Simulation summary

MnPdGe in P-62m | PBEsol | lattice constant a 7.019 Å | lattice constant c 2.999 Å | density 9.111 g/cm³ | mean distance to the nearest neighbour 2.549 Å | shortest distance between two atoms 2.493 Å [lab value: a = 6.645 Å]
monoclinic Cr3S4 | PBE | lattice constant a 12.65 Å | lattice constant b 3.465 Å | lattice constant c 6.074 Å | density 3.981 g/cm³ | mean distance to the nearest neighbour 2.400 Å | β of the conventional cell 117.0 ° [lab value: b = 3.428 Å (powder, X-ray diffraction, on the paper's own axes), density 4.12 g/cm³ (brezinaite, calculated from X-ray cell)]
ordered AlSe0.625S0.375 in P3m1 | PBE+D3(BJ) | lattice constant a 3.662 Å | lattice constant c 32.06 Å
LaMn2Si2 in I4/mmm | PBE | lattice constant a 4.009 Å | lattice constant c 10.65 Å | density 5.918 g/cm³ | mean distance to the nearest neighbour 2.537 Å | shortest distance between two atoms 2.384 Å [lab value: a = 4.108, c = 10.685 Å (diffraction)]
ordered Cd0.2Zn0.8S0.8Se0.2 in R3m | PBEsol | lattice constant a 3.882 Å | lattice constant c 47.91 Å | density 4.631 g/cm³ | mean distance to the nearest neighbour 2.347 Å | shortest distance between two atoms 2.309 Å
CdHg2SeTe2 in P3m1 | r²SCAN | lattice constant a 4.551 Å | lattice constant c 11.13 Å
InAu2BiSb2 in R3m | PBE | lattice constant a 4.640 Å | lattice constant c 26.33 Å | density 9.752 g/cm³ | mean distance to the nearest neighbour 2.892 Å | shortest distance between two atoms 2.833 Å
TiTaRuCo in P4mm | PBEsol | lattice constant a 3.039 Å | lattice constant c 6.103 Å | density 11.46 g/cm³ | mean distance to the nearest neighbour 2.606 Å | shortest distance between two atoms 2.575 Å
B2 IrGa | PBE | lattice constant a 3.059 Å | density 15.19 g/cm³ | mean distance to the nearest neighbour 2.649 Å | shortest distance between two atoms 2.649 Å [lab value: a = 3.004 Å (CsCl type)]
TiNbCN in C2/m | r²SCAN | lattice constant a 10.29 Å | lattice constant b 3.084 Å | lattice constant c 5.344 Å | density 6.630 g/cm³ | mean distance to the nearest neighbour 2.162 Å | β of the conventional cell 100.0 °
GeSi5 in C2/m | LDA | lattice constant a 14.29 Å | lattice constant b 3.832 Å | lattice constant c 9.168 Å
HfGeO4 in I41/a, Al substituting for Ge, 12.5% Al | PBE | lattice constant a 4.890 Å | lattice constant c 10.57 Å | mean distance from the doped site to its 4 nearest neighbours 1.813 Å | change in volume per atom -0.099 %
VSnSe4 in P2/m, bromine incorporated on the selenium sublattice (Br_Se) (next to 2 Sn and 1 V), x_Br = 25% | rev-vdW-DF2 | lattice constant a 5.886 Å | lattice constant b 3.615 Å | lattice constant c 6.883 Å | mean distance from the doped site to its 3 nearest neighbours 2.879 Å | change in volume per atom 5.313 %
ordered Cs0.5Rb0.5Cl in P4/mmm, iodine incorporated on the chlorine sublattice (I_Cl) (next to 4 Cs and 2 Rb), 1 of 16 replaced | PBEsol | lattice constant a 4.811 Å | lattice constant c 6.765 Å | mean distance from the doped site to its 6 nearest neighbours 3.550 Å | change in volume per atom 2.670 %
TiTa3C4 in Pmmm, scandium incorporated on the tantalum sublattice (Sc_Ta) (site 2 of 2), 1 of 12 replaced | PBE | lattice constant a 3.148 Å | lattice constant b 4.447 Å | lattice constant c 6.293 Å | mean distance from the doped site to its 6 nearest neighbours 2.264 Å | change in volume per atom 0.379 %
TiNbRu4Al2 in R-3m, Mo substituting for Nb, 1 in 4 | r²SCAN | lattice constant a 4.311 Å | lattice constant c 21.10 Å | mean distance from the doped site to its 8 nearest neighbours 2.614 Å | change in volume per atom -0.433 %